Task: estimate the hybrid DFT (HSE06) result for MnRh2Ti (Fm-3m).
Answer: D(E) averaged from about 0.2 eV below to about 0.2 eV above E_F 0.191 states/eV per atom, spin polarisation of the electronic states near the Fermi level 70.49 % and max. atomic spin moment m_s 4.288 μ_B

Task: estimate the PET-OMAD-S (machine-learned potential) result for Cu6ZnAl (P-6m2).
Answer: Hill shear modulus 53.52 GPa, Young's modulus E in the Hill approximation 142.2 GPa, C11 215.5 GPa, C12 116.0 GPa, C13 82.70 GPa and C33 247.4 GPa

Task: estimate the DFT (LDA) result for MgWO4 (magnesium tungsten oxide) (P2_1/c).
Answer: formation enthalpy -2.56 eV atom⁻¹
Experiment gives MgWO4 (P2/c) a formation enthalpy of -345.2 kcal/mol (298 K).

Task: estimate the r2SCAN+D3(BJ) result for 1T-PtSe2 (P-3m1) (+1.5% uniaxial strain along [11-20], other dimensions held).
Answer: D(E) averaged from about 0.2 eV below to about 0.2 eV above E_F 0.138 states/eV per atom, strain energy 2.631 meV/atom, uniaxial stress (+ tensile, − compressive) 2.660 GPa and mean magnitude of the group velocity on the Fermi surface 3.412 10⁵ m/s

Task: estimate the DFT-PBEsol result for CsLaIn2I6 (cesium lanthanum indium iodide) (R3) (biaxial ε_∥ = +1.6%, (0001) plane).
Answer: atomic volume 48.6 Å^3/atom

Q: What does r2SCAN+rVV10 give for HgPb3Se3Te (R3m)?
A: The atomic volume is 28.5 Å^3/atom.

Task: estimate the DFT-PBEsol result for ordered Rb0.5Cs0.5ZnAs (P-3m1).
Answer: atomic volume 28.8 Å^3/atom

Q: What does DFT-PBEsol give for CaNi4AsP2 (P4/mmm)?
A: The D(E) averaged from about 0.2 eV below to about 0.2 eV above E_F is 0.616 states/eV per atom, the Hill shear modulus is 64.45 GPa, the Young's modulus E in the Hill approximation is 168.3 GPa, the C11 is 246.8 GPa, the C12 is 75.45 GPa and the C13 is 105.9 GPa.

Task: estimate the r2SCAN+D3(BJ) result for Mg3BeS2Se2 (R3m).
Answer: formation enthalpy -1.36 eV atom⁻¹

Task: estimate the DFT-PBEsol result for BaRuP (P4/nmm).
Answer: D(E) averaged from about 0.2 eV below to about 0.2 eV above E_F 0.666 states/eV per atom, Hill shear modulus 21.65 GPa, Young's modulus E in the Hill approximation 54.40 GPa, C11 130.0 GPa, C12 37.54 GPa and C13 12.62 GPa

Q: What does hybrid DFT (HSE06) give for Ni2PdS4 (nickel palladium sulfide) (Cmmm) (under 12 GPa)?
A: The calculated bandgap energy is 0.00 eV.

Task: estimate the DFT (LDA) result for TaNb2MoP4 (tantalum niobium molybdenum phosphide) (P3m1).
Answer: calculated bandgap energy 0.00 eV

Task: estimate the DFT (r2SCAN) result for the Au-Ag-In-Sn compound Au2AgIn2Sn (P-4m2) (-2.25% (001) biaxial strain, out-of-plane dimension fixed) (remark: without LO-TO splitting).
Answer: highest optical phonon frequency at Γ 165 cm-1

Q: What does HSE06+BSE give for Ca5B3O9F (Cm) (at 8 GPa)?
A: The E_B of the lowest-lying direct exciton is 0.964 eV and the real part of the complex refractive index at 589 nm with excitonic effects is 1.763.

Q: What does PET-OMAD-S (machine-learned potential) give for Hf2C (P-31m)?
A: The atomic volume is 15.8 Å^3/atom.

Task: estimate the hybrid DFT (HSE06) result for ZrSiO4 (I-4) (constrained to the TiSiO4 lattice).
Answer: nearest-neighbor distance averaged over all atoms 1.669 Å and average of the 4 shortest interatomic distances from the Zr site 1.939 Å

Q: What does DFT (LDA) give for YNiC2 (yttrium nickel carbide) (Amm2)?
A: The formation enthalpy is -0.44 eV atom⁻¹.

Task: estimate the hybrid DFT (HSE06) result for BaPtN (P42/mmc).
Answer: calculated bandgap energy 0.00 eV

Task: estimate the PET-OMAD-S (machine-learned potential) result for the Ti-Ir-Cu compound TiIr2Cu (P4/mmm).
Answer: atomic volume 13.5 Å^3/atom

Task: estimate the hybrid DFT (HSE06) result for Ga2AlN3 (gallium aluminum nitride) (I-4m2) (-1.6% uniaxial deformation along [110]).
Answer: calculated E_g^dir 3.732 eV
Measurements on Ga2AlN3 (alloy, P63mc) find a band gap of 4.09 eV (film, photoluminescence peak).

Task: estimate the hybrid DFT (HSE06) result for the Co-Ni-Mn compound Co3NiMn4 (Im-3m).
Answer: D(E) averaged from about 0.4 eV below to about 0.4 eV above E_F 0.666 states/eV per atom, spin polarisation of the electronic states near the Fermi level -67.96 %, max. atomic spin moment m_s 3.789 μ_B and energy relative to the composition-weighted average of NiMn and CoMn in their Pm-3m forms 7.180 meV/atom

Task: estimate the DFT (r2SCAN) result for Zn2KBO3Cl2 (R32).
Answer: atomic volume 20.7 Å^3/atom

Q: What does hybrid DFT (HSE06) give for the Sc-Rh-Ga-Al compound ScRhGaAl4 (P4/mmm)?
A: The calculated bandgap energy is 0.00 eV.

Q: What does DFT (r2SCAN) give for AlBNP (Pmc2_1) (biaxial ε_∥ = +2%, (001) plane)?
A: The largest P–ligand distance in the first coordination shell is 2.060 Å and the lattice strain perpendicular to the (001) planes is -1.212 %.